Simulation summary

C10H10N2O2S (space group Cc); r²SCAN+rVV10; density of states effective mass for electrons: 5.8 m_0; effective density of states for electrons at T = 300 K: 3.5e+20 cm^-3; CB1–CB2 separation: 0.12 eV; hole mass: 3.8 m_0; valence-band density-of-states effective mass: 3.2 m_0; valence band effective density of states N_v at 300 K: 1.4e+20 cm^-3
Ag3Cu7 (space group P4/mmm); r²SCAN; ρλ along the worst axis: 8.93 ×10⁻¹⁶ Ω m²
O5Se2Ti2Y2 (space group I4/mmm); r²SCAN shifted to the HSE06 gap; n(E ⊥ c) at 589 nm: 2.77; refractive index at 589 nm for light polarized along c: 2.97
Ge2Se3SnY6 (space group C2/m); r²SCAN+rVV10; unscreened plasma energy of the conduction electrons: 2.07 eV; minimum Drude plasma frequency over polarization directions: 1.91 eV; energy of the lowest plasmon mode: 15.43 eV; solar absorptivity of the opaque material: 60 %; luminous transmittance of a 10 nm thick film: 41 %; width of the hyperbolic region: 0.00 eV
MgRhSr (space group I4/mmm); r²SCAN; Im ε_inter at ħω = 3 eV: 8.9; Im ε_inter at ħω = 5 eV: 2.5
F4O2PuTl2 (space group C2/m); r²SCAN+U; average volume per atom: 17.8 Å³ per atom
Br2CdO2Sn2 (space group C2/m); HSE; calculated band gap: 2.77 eV
MnP2S6 (space group C2/c); r²SCAN shifted to the HSE06 gap; 589 nm refractive index for polarization 24° off the c-axis: 2.46; b-axis refractive index at 589 nm: 2.55; index of refraction at 589 nm along a principal axis tilted 51° from a: 2.59
O12W4Y (space group Fmmm); r²SCAN+U; magnetization M: 0.00 μ_B/atom
Cs2TlFeF6 (space group Fm-3m); HSE; calculated band gap: 3.94 eV
Hf2Zn3In3 (space group Pmmm); r²SCAN; first-neighbor distance r(Zn–In): 2.89 angstrom; Zn–Zn nearest-neighbor distance: 2.91 angstrom; first-neighbor distance r(Hf–Zn): 2.94 angstrom; In–In nearest-neighbor distance: 2.98 angstrom
B2Fe4Nb (space group Cmmm); r²SCAN; magnetization M: 1.34 μ_B/atom
Ac2InNaTe4 (space group P2/m); r²SCAN+rVV10; density of states effective mass for electrons: 1.0 m_0; effective density of states for electrons at T = 300 K: 2.6e+19 cm^-3; CB1–CB2 separation: 0.00 eV; hole mass: 0.29 m_0; valence-band density-of-states effective mass: 0.28 m_0; valence band effective density of states N_v at 300 K: 3.8e+18 cm^-3
AgCs2MnSe4 (space group Fddd); r²SCAN+rVV10; main component V_zz of the EFG tensor at Cs: 7.64 ×10²¹ V/m²; η_Q(Cs): 0.73; modulus of the cesium nuclear quadrupole coupling e²Qq/h: 0.634 MHz; max. NQR freq. (Cs): 0.128 MHz; main component V_zz of the EFG tensor at Ag: -3.63 ×10²¹ V/m²; η_Q(Ag): 0.22
Al2MnTi5 (space group I4/mmm); r²SCAN (remark: metallic, and in good metals electrons carry most of the heat); Pugh's ratio B/G: 1.91; longitudinal sound velocity: 6.05 km/s; transverse acoustic velocity: 3.36 km/s; Debye sound velocity v_D: 3.74 km/s; T_Debye: 444 K; amorphous limit of the lattice thermal conductivity: 1.1 W/m-K
La2MnTiO6 (space group P21/c); HSE; largest magnitude of the magnetisation integrated over one Mn-centred atomic sphere: 4.20 μ_B
C12H10Cl2N4Zn (space group C2/c); r²SCAN+rVV10; density of states effective mass for electrons: 7.3 m_0; effective density of states for electrons at T = 300 K: 5e+20 cm^-3; CB1–CB2 separation: 0.00 eV; hole mass: 5.2 m_0; valence-band density-of-states effective mass: 9.2 m_0; valence band effective density of states N_v at 300 K: 7e+20 cm^-3
AuCoLa2 (space group Amm2); r²SCAN; width of the hyperbolic region: 0.00 eV; average interband ε₂ between 800 and 2500 nm: 34
NaO8PrW2 (space group C2/m); r²SCAN; density of states effective mass for electrons: 3.3 m_0; effective density of states for electrons at T = 300 K: 1.5e+20 cm^-3; CB1–CB2 separation: 0.09 eV; hole mass: 6.6 m_0; valence-band density-of-states effective mass: 9.7 m_0; valence band effective density of states N_v at 300 K: 7.6e+20 cm^-3
Bi2CdO6Pb (space group R3); r²SCAN; electron effective mass: 2.60 m_0
CuFeTa4 (space group P4/mcc); r²SCAN; average volume per atom: 15.8 Å³ per atom
Ag6BaSi2 (space group P4/mmm); HSE; calculated band gap: 0.00 eV
FNbO2 (space group Cc); r²SCAN; calculated logarithmic volume derivative of the minimum direct bandgap: -6.09 eV; bulk modulus: 15.9 GPa; vs expt.: FNbO2 (alloy, Pm-3m): bulk modulus 24.8 GPa (synchrotron X-ray diffraction in a diamond anvil cell)
CuIn5IrLa (space group Imm2); r²SCAN; unscreened plasma energy of the conduction electrons: 4.18 eV; minimum Drude plasma frequency over polarization directions: 3.57 eV; energy of the lowest plasmon mode: 12.26 eV; quasi-static Q_LSPR (−ε_1/ε_2) at 633 nm: 0.17; solar absorptivity of the opaque material: 38 %; luminous transmittance of a 10 nm thick film: 20 %